First-principles data

Sb2SeS2 (#4) was studied in HSE, where its computed band-gap energy equals 1.82 eV. In the lab, Sb2SeS2 (alloy, Pnma) shows a band gap of 1.42 eV (film, optical transmission).
Within HSE06 with spin-orbit coupling, La2PdPtBi2 (I-42d) is found to have a computed band-gap energy of 0.11 eV.